Simulation summary

Formula & Symmetry & Case & Theory & Remark & Result & experimental value \\
\hline
Fe₂YbO₄ & C2/m & - & PBEsol & - & E_f -1.93 eV atom⁻¹ & - \\
Mg2V2O7 & P-1 & +3% biaxial strain in the (001) plane & PBEsol & doubtful & hole effective mass (harmonic mean over directions) 2.461 mₑ & - \\
Cu₅Ge & R32 & - & HSE06 & - & average DOS within approximately ±0.2 eV of the Fermi level 0.226 states/eV per atom & - \\
TeAsBr & C2/m & on the lattice of TeAsI & r²SCAN+D3(BJ) & - & calculated direct band gap 1.132 eV & - \\
Al₂NiCo₂ & R3m & - & PBEsol & - & average DOS within approximately ±0.2 eV of the Fermi level 0.928 states/eV per atom; spin polarisation of the electronic states near the Fermi level -54.07 %; VRH shear modulus G 78.53 GPa; isotropic Young's modulus in the Voigt–Reuss–Hill (VRH) scheme 206.1 GPa; C11 338.8 GPa; C12 128.2 GPa & - \\
Si₅C₂Sn₃ & Cm & - & OFR2 & - & calculated band gap 0.00 eV & - \\
silicon monotelluride & Cmc2₁ & uniaxial strain ε = +0.75% along [001] & r²SCAN+rVV10 & - & E_strained − E_unstrained 0.488 meV atom⁻¹; tension-positive uniaxial stress 0.736 GPa & - \\
NiTe2 & Pa-3 & on the lattice of PdTe2 & PET-MAD-S 1.6 (machine-learned potential) & - & VRH shear modulus G 13.24 GPa; isotropic Young's modulus in the Voigt–Reuss–Hill (VRH) scheme 35.13 GPa; C11 40.51 GPa; C12 30.44 GPa; C44 24.71 GPa; VRH Poisson's ratio 0.327 & - \\
W2Ru5Cu & Amm2 & - & vdW-DF3-opt2 & - & mean atomic volume 13.8 Å³/atom & - \\
L12 uranium trialuminide & - & uniaxial strain ε = +2.25% along [001] & PBEsol & not the ground state & magnetization M 0.57 Bohr magnetons per atom & - \\
Au₂BaSiS₃Se & C2 & C2 ordering, 50% unlike pairs & r2SCAN & - & mean atomic volume 25.5 Å³/atom & - \\
Bi₂ZnTi₆ & P6̄2m & - & PBEsol & - & average DOS within approximately ±0.2 eV of the Fermi level 0.707 states/eV per atom & - \\
FeB-type titanium monoboride & - & uniaxial strain ε = +3% along [100] & r²SCAN+rVV10 & - & mean atomic volume 10.7 Å³/atom & unstrained TiB (Pnma): volume 10.67 Å³/atom (diffraction) \\
FeCo5Ga4 & P4/mmm & +1.6% biaxial strain in the (100) plane & PBEsol & - & average DOS within approximately ±0.2 eV of the Fermi level 0.528 states/eV per atom; spin polarisation of the electronic states near the Fermi level 9.23 %; largest atomic spin magnetic moment 2.772 μB; avg. in-plane stress (+ = tension) 3.568 GPa & - \\
C₁₁H₁₇NO₃ & P1 & P = 4 GPa & HSE06+D3(BJ) & doubtful: the cell isn't fully relaxed & calculated direct band gap 5.802 eV & - \\
AlGa₆PSb₆ & Imm2 & (001) plane strained biaxially by -3% & r²SCAN+rVV10 & - & mean atomic volume 26.2 Å³/atom & - \\